Calculated properties

Compound, Symmetry, Case, Theory, Theoretical E_gap [eV], experimental value
1T-titanium ditelluride, -, +1.5% shear strain between [1-100] and [0001], r2SCAN-L, 0.00, "unstrained TiTe2 (P-3m1): band gap = 0 eV (metallic, no gap)"
trigonal Al2Si, P-3m1, -, HSE06+D3(BJ), 0.00, -
trigonal CdF6ScTl, P312, -, r2SCANh, 5.63, -
orthorhombic Al2STe2, Imm2, on the lattice of Ga2STe2, M11, 7.71, -
RbInO2, R-3m, "+3% uniaxial strain along [0001], other dimensions held", hybrid DFT (HSE06), 3.44, -
Cd3HgTe4, R3m, "+2.25% uniaxial strain along [1-100], other dimensions held", GW (G0W0@HSE06), 0.93, "Cd0.75Hg0.25Te (alloy, F-43m): optical gap = 1.03 eV (film, electrodeposited, annealed at 300 C, optical absorption)"
orthorhombic AsGaIn4Sb4, Imm2, at 3 GPa, PBE0, 1.05, -
monoclinic LaNbS4, C2/c, -, hybrid DFT (HSE06), 0.99, -
trigonal BaCdO2, P3_121, on the lattice of BaZnO2, hybrid DFT (HSE06), 3.35, -
trigonal Cs2F6Pb, P-3m1, at 6 GPa, hybrid DFT (HSE06), 5.91, -
orthorhombic BaMg3O4, Cmmm, -, DFT-PBEsol, 2.02, -
LaPdSb, F-43m, -, B1WC, 0.88, -
ZnSbAs, P3m1, -, DFT (r2SCAN), 0.00, -
α-Ti, P63/mmc, -, HSE12, 0.00, "band gap = 0 eV (a metal, no gap)"
trigonal NZr6, P-31m, -, hybrid DFT (HSE06), 0.00, -
rhombohedral BiF6Tl, R-3, -, PBE0, 4.39, -
tetragonal sodium bismuth fluoride (NaBiF4), I4_1/amd, on the lattice of AgBiF4, HSE12s, 6.19, -
tetragonal Al2Co3V, P4/mmm, -2.4% uniaxial strain along [001], TASK, 0.00, -
C15 Co2Ti, Fd-3m, -, TM, 0.00, -
rhombohedral Cd3HgMgTe5, R3m, -, hybrid DFT (HSE06), 1.12, -
tetragonal CuFSrTe, P4/nmm, -1.2% uniaxial strain along [100], r2SCAN+SOC, 1.72, -
orthorhombic BaCdMgTe3, Cmcm, -, DD-PBE0, 1.63, -
orthorhombic As3Ga4Sb, Amm2, on the lattice of In4As3Sb, DFT (r2SCAN), 0.00, "GaAs0.75Sb0.25 (alloy, F-43m): band gap = 1.08 eV (film, 300 K, photoemission)"
YAlO3, Imma, "-3% uniaxial strain along [100], other dimensions held", DD-r2SCANH+SOC, 7.23, -
rhombohedral Be2CdSe4Zn, R3m, -, hybrid DFT (HSE06), 2.48, -
orthorhombic CN2NbZr2, Imm2, -, PBEsol+DMFT, 0.00, -
zinc-blende cobalt mononitride, -, -1.5% uniaxial strain along [110], rSCAN, 0.00, -
cubic NbTiVW, F-43m, at 6 GPa, HSEsol+SOC, 0.00, -
orthorhombic B2CuFe, Imm2, -, OFR2, 0.00, -
Sb2Se2Te, R3m, +1% uniaxial strain along [0001], rev-vdW-DF2, 0.35, -
Ca2Zn2OSe2F2, I4/mmm, -, sX-LDA, 3.49, -
Cd2ZnSeTe2, P3m1, -, revTPSS, 0.65, -